Computed values

| Crystal | Space group | Case | observed | Method | Remark | Result |
|---|---|---|---|---|---|---|
| NaYbScS3 | No. 12 | start: HSE06 | - | GW (G₀W₀@HSE06) | - | calculated E_gap 0.4 eV |
| Y4Mg4Co7Ir | No. 35 | - | - | DFT (PBEsol) | the magnetic order is undecided | largest site-resolved magnetic moment 1.38 Bohr magnetons; magnetization 0.34 T; abs(P(EF)) 40 %; energy gain of the FM state over the most stable alternative spin configuration 1 meV per magnetic atom |
| Ca4HfSi4O14·5H2O | No. 1 | - | - | r²SCAN+rVV10 | - | cell volume per atom 10 Å^3/atom |
| ZnGe(NH3)2(S4)S2 | No. 24 | - | - | hybrid DFT (HSE06) | - | magnetization M 0.0 Bohr magnetons per atom |
| AlIrO3 | No. 12 | - | - | DFT (r2SCAN) | - | heat of formation -1.8 eV per atom |
| CuBS2 | P-4m2 | - | CuBS2 (I-42d): band gap 3.61 eV (powder, UV-Vis diffuse reflectance) | hybrid DFT (HSE06) | - | calculated direct band gap 1.90 eV |
| Ti5VCrBi | No. 160 | - | - | DFT (PBEsol) | - | heat of formation 0.0 eV per atom |
| LaZnSiSb | No. 164 | - | - | r²SCAN+rVV10 | - | mass per unit volume 6.08 g/cm^3; energy relative to competing phases 125 meV/atom; atomization energy per atom 4.03 eV per atom; electronic DOS g(EF) 0.23 per eV per atom |
| La2FeSi4 | Amm2 | - | - | DFT (r2SCAN) | - | bulk modulus 81 GPa |
| NaFe4Sb12 | No. 146 | - | - | DFT (r2SCAN) | - | magnetization M 0.0 Bohr magnetons per atom |
| Ba2Co6Pt3O14 | No. 166 | - | - | r²SCAN+U | - | magnetization M 0.0 Bohr magnetons per atom |
| FeRuPt2 | No. 139 | - | - | DFT (r2SCAN) | - | mass per unit volume 16.00 g/cm^3; atomization energy per atom 5.70 eV per atom; electronic DOS g(EF) 0.72 per eV per atom |